Calculated properties

| compound | space group | theory | net spin moment [μ_B/atom] | experiment |
|---|---|---|---|---|
| MgFeCo | Imma | DFT-r2SCAN | 1.39 | - |
| L10 NiPt | - | DFT-r2SCAN | 0.65 | Ni0.5Pt0.5 (alloy, Fm-3m): saturation moment per atom = 0.22 μB (average moment per atom) |
| Ta3Co | Pm-3n | DFT-r2SCAN | 0.00 | - |
| Fe2Ru4GaAl | P4/mmm | DFT-r2SCAN | 0.00 | - |
| NaPaI4 | C2/m | r²SCAN+rVV10 | 0.33 | - |
| ZrTiTaNb | F-43m | DFT-r2SCAN | 0.39 | - |
| MgMnPdAu | F-43m | DFT-r2SCAN | 0.00 | - |
| Mn5Se8 | P-3m1 | DFT-r2SCAN | 1.46 | - |
| ZrTi2GaC | P4/mmm | DFT-r2SCAN | 0.20 | - |
| Na3Ag2IrO6 | C2/m | DFT-r2SCAN | 0.00 | - |
| Fe4Rh3Pd2 | C2/m | DFT-r2SCAN | 1.81 | - |
| URhSi | Pnma | DFT-r2SCAN | 0.00 | saturation moment per atom = 0.1903 μB (single crystal, 2 K, SQUID magnetometry) |
| BaCa3Ir | P6_3/mmc | DFT-r2SCAN | 0.12 | - |
| Y2CoAu | P4/mmm | DFT-r2SCAN | 0.00 | - |
| La2YCoIn | P4/mmm | DFT-r2SCAN | 0.00 | - |
| ScTiFe4 | F-43m | DFT-r2SCAN | 1.14 | - |